{"compound": "α-Sn", "space_group": "Fd-3m, #227", "system": "+1% biaxial strain in the (001) plane", "method": "DFT (PBEsol)", "V/N [Å³/atom]": 35, "measured": "unstrained Sn (Fd-3m): volume = 34.19 Å³/atom (diffraction)"}
{"compound": "half-Heusler HfPtGe", "space_group": "F-43m, #216", "method": "DFT (PBE)", "C44 [GPa]": 77.51, "ν_VRH": 0.321, "longitudinal acoustic velocity (polycrystalline average) [km s⁻¹]": 4.285, "isotropic aggregate V_S [km s⁻¹]": 2.199, "θ_D^el [K]": 272.1}
{"compound": "orthorhombic Ge2SSe", "space_group": "Pmn2_1, #31", "method": "rev-vdW-DF2", "maximum distance from Se to its first-shell neighbors [angstrom]": 2.598}
{"compound": "trigonal BaSn2Bi2", "space_group": "P-3m1, #164", "method": "DFT-LDA", "E_form [eV/atom]": -0.3}